Computed values

Cd₄Al₆O₁₃ (I-43m)
functional: DFT (r2SCAN)
ΔHf: -2.6 eV/atom

Ba₂InAs₂F (P4₂/mcm)
functional: hybrid DFT (HSE06)
calculated min. direct gap: 1.98 eV
bandgap calculated with spin–orbit coupling (SOC): 1.87 eV

Ba₄TiO₆ (I4/mmm)
functional: DFT (r2SCAN)
ΔHf: -3.1 eV/atom

La₆Cu₇Sb₈ (R3)
functional: DFT (r2SCAN)
ΔHf: -0.8 eV/atom

BaBeH₂F₂(0 0 1) surface (Pnma)
functional: DFT (r2SCAN)
valence band maximum below the vacuum level: 5.6 eV

zinc disulfide (Pa-3)
functional: DD-r²SCANH with spin-orbit coupling
excess of the smallest direct bandgap over the fundamental bandgap at the DD-r2SCANH level: 0.25 eV

Er₃ZnN(1 0 1) surface (Pnma)
functional: DFT (r2SCAN)
surface energy: 1.4 J/m²

Sr₂ZnGaAsO₃ (P4/nmm)
functional: DFT (r2SCAN)
ΔHf: -2.1 eV/atom

CaO (P4/mmm)
functional: DFT (r2SCAN)
volume: 15 A^3/atom
expt.: CaO (Fm-3m): volume = 13.97 Å³/atom (293 K, diffraction)

Fe₃Pt₄Al (P4/mmm)
functional: DFT (r2SCAN)
magnetization M: 1.4 μB/atom

Sc6Hf2N7 (P-1)
functional: DFT (r2SCAN)
bulk modulus K: 201 GPa

TaNbRe₂ (Fm-3m)
functional: DFT (r2SCAN)
shear modulus G: 151 GPa
Young's modulus (Y): 386 GPa

Mg2ZnO3 (P4/mmm)
functional: hybrid DFT (HSE06)
ΔHf: -2.3 eV/atom

BaVO₃Cl(1 0 0) surface (Pnma)
functional: DFT (r2SCAN)
surface energy: 0.5 J/m²

ScAl₃F₁₂ (R-3c)
functional: DFT (r2SCAN)
bulk modulus K: 32 GPa

Ga₂TeS (Pnnm)
functional: hybrid DFT (HSE06)
calculated min. direct gap: 1.39 eV
bandgap calculated with spin–orbit coupling (SOC): 1.31 eV

In4Ga4(TeO6)3(AsO4)2 (R-3)
functional: r²SCAN+rVV10
shear modulus G: 75 GPa
Young's modulus (Y): 187 GPa

GaO (Aea2)
functional: DFT (r2SCAN)
magnetization M: 0.0 μB/atom

LiTlAgInSe4 (I-4)
functional: an optimally tuned hybrid (PBE-based)
optimally tuned short-range exact-exchange fraction: 29.7 %
spread of the Wannier function used for tuning: 2.42 Å²

Ag₇MgAl₇TcF₃₂(0 0 1) surface (P1)
functional: DFT (r2SCAN)
surface energy: 0.4 J/m²

YPt2Sn (P63/mmc), (10-16) surface
functional: DFT (r2SCAN)
WF: 3.5 eV

CdBe₄Te₅ (Pmn2₁)
functional: DFT (r2SCAN)
ΔHf: -0.4 eV/atom

LaY₅W₄Sb₂O₂₄ (P2)
functional: DD-r²SCANH with spin-orbit coupling
calculated band gap: 3.3 eV

LaRhSn (P-62m)
functional: hybrid DFT (HSE06)
calculated band gap: 0.0 eV
expt.: band gap = 0 eV (ZrNiAl type, a metal, no gap)